formula & space group & system & expt. & theory & cell volume per atom [Å3/atom] \\
\hline
PtGe & P6$_{3}$mc & - & PtGe (Pnma): volume 16.14 Å³/atom (diffraction) & r2SCAN meta-GGA & 18 \\
alpha-quartz SiO$_{2}$ & - & under biaxial strain of +2% in the (0001) plane & unstrained SiO2 (P3221): volume 12.55 Å³/atom (diffraction) & non-SCC DFTB (tight binding) & 13 \\
FeSi-type PtAl & - & at 1.5 gigapascals & - & EAM (force field) & 15 \\
Ni2Si & I4/mmm & - & Ni2Si (P63/mmc): volume 10.51 Å³/atom (diffraction) & GGA-PBEsol & 12 \\
VTiNbN3 & I4mm & - & - & r2SCAN meta-GGA & 10 \\
SnSiO$_{4}$ & I4$_{1}$/a & - & - & GGA-PBE & 10 \\
delta-Al$_{3}$Ni$_{2}$ & - & - & - & EAM (force field) & 13 \\
NaCl-type SrTe & - & - & - & GGA-PBEsol & 36 \\
Ge & - & - & volume 22.64 Å³/atom (298 K, diffraction) & PBE+D3 & 24 \\
epsilon-FeSi & P2$_{1}$3 & at 4.5 gigapascals & - & PET-OMAD-S (machine-learned potential) & 10 \\
Li$_{2}$AuGa & F-43m & - & volume 14.81 Å³/atom (diffraction) & LAK & 15 \\
MgZnO2 & P4/mmm & - & - & GGA-PBEsol & 10 \\
Al$_{3}$NSb$_{2}$ & I-4m2 & - & - & GGA-PBE & 22 \\
hcp Re & P63/mmc & at 7.5 GPa & Re (P63/mmc) at ambient pressure: volume 14.71 Å³/atom (diffraction) & r2SCAN meta-GGA & 14 \\
Sr4TeO3 & Pm-3m & - & - & GGA-PBEsol & 23 \\
Au$_{2}$PdIn & P3m1 & - & - & DFT-LDA & 17 \\
Ge$_{3}$Si & P-4m2 & under biaxial strain of -1.5% in the (001) plane & - & Tersoff (force field) & 22 \\
Ta2Si & I4/mcm & - & - & PET-OMAD-S (machine-learned potential) & 16 \\
B1 AgBr & - & - & volume 24.07 Å³/atom (diffraction) & PET-OMAD-S (machine-learned potential) & 23 \\
GeSi$_{3}$ & P3m1 & under biaxial strain of -3% in the (0001) plane & - & GFN1-xTB (tight binding) & 22 \\
galena (PbS) & Fm-3m & under biaxial strain of +2% in the (001) plane & unstrained PbS (Fm-3m): volume 26.15 Å³/atom (diffraction) & GGA-PBE & 28 \\
Mg$_{3}$Sb$_{2}$ & P-3m1 & at 4 gigapascals & Mg3Sb2 (P-3m1) at ambient pressure: volume 26.18 Å³/atom (diffraction) & revTPSS & 24 \\
OsO2 & P42/mnm & at 10 GPa & OsO2 (P42/mnm) at ambient pressure: volume 10.75 Å³/atom (diffraction) & GGA-PBEsol & 10 \\
NbTa & Pm-3m & - & - & DFT-LDA & 17 \\
Ru$_{5}$Pt & R32 & - & - & r2SCAN meta-GGA & 14 \\
ScNi$_{2}$ & Fd-3m & - & volume 13.84 Å³/atom (diffraction) & PET-OMAD-S (machine-learned potential) & 13 \\
HgInO$_{2}$ & P6$_{3}$/mmc & - & - & r2SCAN meta-GGA & 16 \\
LaNiBN & P4/nmm & - & volume 13.29 Å³/atom (diffraction) & MACE-MPA-0 (machine-learned potential) & 13 \\
HfAg2In & Fm-3m & - & - & GGA-PBEsol & 19 \\
wurtzite HgS & P63mc & - & HgS (F-43m): volume 25.05 Å³/atom (diffraction) & GGA-PBEsol & 26 \\
bcc V & - & at 3 gigapascals & V (Im-3m) at ambient pressure: volume 13.78 Å³/atom (diffraction) & GGA-PBEsol & 13 \\
γ-TiAl & P4/mmm & at 8 GPa & - & GGA-PBEsol & 15 \\